First-principles data

| Crystal | Symmetry | Method | Volume per atom [A^3/atom] | lab value |
|---|---|---|---|---|
| Mg2 O2 S3 Zn3 | P1 | SCAN+rVV10 | 16.3 | - |
| RuNi2Cu2Al5 | P4/mmm | PBEsol | 12.5 | - |
| Ca3 Pd1 Pt2 Sr1 | R3m | r2SCAN | 25.0 | - |
| ordered HfAs0.5P0.5 | R3m | r2SCAN | 18.8 | - |
| Cu1 Si1 Sr2 | R3m | PET-OMAD-S (machine-learned potential) | 30.4 | - |
| Mg5PrY2 | Fmmm | PBEsol | 25.7 | - |
| B2 C1 Ir2 La1 | I4/mmm | MACE-MPA-0 (machine-learned potential) | 13.2 | - |
| Al2 As1 Ga1 In1 P3 | Pm | PET-OMat-S (machine-learned potential) | 22.8 | - |
| Al3 Cu1 Ge2 Mg3 | P-62m | PBEsol | 17.2 | - |
| BaCaLaN2 | P2/m | r2SCAN+D3(BJ) | 24.8 | - |
| Zn3As2O8 | P-1 | PBEsol | 12.3 | Zn3As2O8 (P21/c): volume 13.25 Å³/atom (diffraction) |
| Ti1 V3 | P4/nmm | PET-MAD-S 1.6 (machine-learned potential) | 14.4 | - |
| S2 Y1 | C2/m | PET-OMat-S (machine-learned potential) | 23.1 | - |
| B1 Se1 Ta1 | R-3m | rVV10 | 15.4 | - |
| Pd1 Rb2 Se2 | Immm | r2SCAN | 29.6 | - |
| Mo1 Rh5 Ru1 Ta1 | Amm2 | MACE-MPA-0 (machine-learned potential) | 14.5 | - |